r²SCAN+U gives LaPrFe2O6 in #26 a volume per atom of 12 A^3/atom.
r²SCAN+rVV10 gives NbOBr2 in #5 a volume per atom of 23 A^3/atom.
r²SCAN+rVV10 gives Mn3V7O10 in P2/m a volume per atom of 10 A^3/atom.
r2SCAN gives HfTi2Ni9 in #63 a volume per atom of 12 A^3/atom.
r2SCAN predicts that Gd2Ni2Al in #71 has a volume per atom of 19 A^3/atom.
PBE predicts that Hf5V2O13 in #8 has a volume per atom of 14 A^3/atom.
r²SCAN+rVV10 gives Rb2AgAsSe4 in #121 a volume per atom of 29 A^3/atom.
r2SCAN gives Ag2GaBS4 in #82 a volume per atom of 19 A^3/atom.
r2SCAN gives Ce4AuN4Br3 in #38 a volume per atom of 20 A^3/atom.
r2SCAN gives Ba2Zr5O9 in #123 a volume per atom of 15 A^3/atom.
r2SCAN gives NaCoN in #14 a volume per atom of 13 A^3/atom.
r2SCAN gives RbAlTi3O8 in #38 a volume per atom of 14 A^3/atom.
r2SCAN gives AgBiS2 in #227 a volume per atom of 22 A^3/atom. In experiments on AgBiS2 (P-3m1), the volume is 22.79 Å³/atom (diffraction).
r2SCAN gives CuCrO(PO4) in C2/c a volume per atom of 10 A^3/atom.
r2SCAN predicts that Li2NiSi in P4/nmm has a volume per atom of 12 A^3/atom.
PBE gives NbMoAs in #62 a volume per atom of 16 A^3/atom.
r2SCAN predicts that Ca2Ni3Si6 in #65 has a volume per atom of 16 A^3/atom.
HSE06 predicts that Na3Mn2Cl8 in #15 has a volume per atom of 25 A^3/atom.
PBE gives RhPdPt2 in #123 a volume per atom of 15 A^3/atom.
r²SCAN+rVV10 gives Nb9O18I10 in #2 a volume per atom of 24 A^3/atom.
PBE gives CeCr2Si2C in P4/mmm a volume per atom of 14 A^3/atom. As measured, CeCr2Si2C (P4/mmm) has a volume of 14.20 Å³/atom (diffraction).
r²SCAN+U predicts that RbFeTiO4 in #150 has a volume per atom of 18 A^3/atom.
PBE predicts that TiMo4B15 in #160 has a volume per atom of 8 A^3/atom.
r²SCAN+U predicts that NiFe2TcO6 in #146 has a volume per atom of 10 A^3/atom.
r2SCAN gives BaB2C2 in #140 a volume per atom of 13 A^3/atom.
r²SCAN+U gives NiTeF6 in #148 a volume per atom of 14 A^3/atom.
r2SCAN gives VBeB2 in #63 a volume per atom of 8 A^3/atom.
HSE06 gives LiLuO2 in #11 a volume per atom of 13 A^3/atom.
r2SCAN gives BaTi2Rh4Ge2 in #123 a volume per atom of 18 A^3/atom.
r²SCAN+U predicts that Li3Co5O8 in #166 has a volume per atom of 9 A^3/atom.
r²SCAN+rVV10 gives BaSbO2(OH)3 in #1 a volume per atom of 11 A^3/atom.
r2SCAN gives HoCuS2 in #62 a volume per atom of 20 A^3/atom. In experiments on it, the volume is 20.76 Å³/atom (diffraction).